Calculated properties

FeCu2Ca3O6 (space group P4/mmm, no. 123) (+1.5% (001) biaxial strain, out-of-plane dimension fixed) was studied in GGA-PBEsol, where its average nearest-neighbor distance ⟨d_NN⟩ equals 2.071 Å, its distance from copper to the closest atom in its first coordination shell equals 1.940 Å and its longest Cu–neighbour distance in the first coordination sphere equals 1.940 Å.

Ti2NF2I (space group Pmmm, no. 47) was studied in SevenNet-0 (machine-learned potential), where its atomic volume equals 15.8 A^3/atom.

fluorite-type titanium(II) hydride was studied in TPSS, where its calculated energy band gap equals 0.00 eV. As measured, TiH2 (Fm-3m) has a band gap of 0 eV (metallic, no gap).

KLaSn2O6 (space group P4/mmm) was studied in revPBE, where its calculated smallest valence-to-conduction band gap at the same k-point equals 1.827 eV.